{"compound": "tetragonal Au4 Pt1", "space_group": "I4/m, tetragonal", "system": "ε_biax = +1.5% in the (100) plane, all other strains zero", "method": "PET-OMAD-S (machine-learned potential)", "lowest zone-center optical phonon frequency (negative if imaginary) [1/cm]": 74.14}
{"compound": "rhombohedral Au1 In1 O2", "space_group": "R-3m, rhombohedral", "method": "GGA-PBEsol", "lowest zone-center optical phonon frequency (negative if imaginary) [1/cm]": 95.91}
{"compound": "Cs2SnClBr5", "space_group": "I4mm", "method": "r²SCAN", "lowest zone-center optical phonon frequency (negative if imaginary) [1/cm]": 31.59}
{"compound": "M'-yttrium tantalate", "space_group": "P2/c, monoclinic", "system": "-1% (010) biaxial strain", "method": "GGA-PBEsol", "lowest zone-center optical phonon frequency (negative if imaginary) [1/cm]": 120.3, "one-third of the trace of the high-frequency dielectric tensor": 4.696, "directionally averaged long-wavelength refractive index": 2.167}
{"compound": "TaNb", "space_group": "P21/m", "lab value": "TaNb (alloy, Im-3m): electron–phonon coupling constant 0.78 (by McMillan's formula, from measured Tc and Debye temperature)", "method": "GGA-PBEsol", "lowest zone-center optical phonon frequency (negative if imaginary) [1/cm]": 91.78, "electron-phonon coupling strength λ": 1.064, "electron mean free path at 300 K [nm]": 2.911}
{"compound": "orthorhombic silicon disulfide", "space_group": "Ibam, orthorhombic", "system": "+3% [100] uniaxial strain, lateral dimensions fixed", "method": "rVV10", "lowest zone-center optical phonon frequency (negative if imaginary) [1/cm]": 70.63}
{"compound": "NbRuAl2", "space_group": "P4/mmm", "method": "rev-vdW-DF2", "lowest zone-center optical phonon frequency (negative if imaginary) [1/cm]": 134.7}
{"compound": "monoclinic Ca1 O3 Pd1", "space_group": "C2/m, monoclinic", "method": "MACE-MPA-0 (machine-learned potential)", "lowest zone-center optical phonon frequency (negative if imaginary) [1/cm]": -106.7}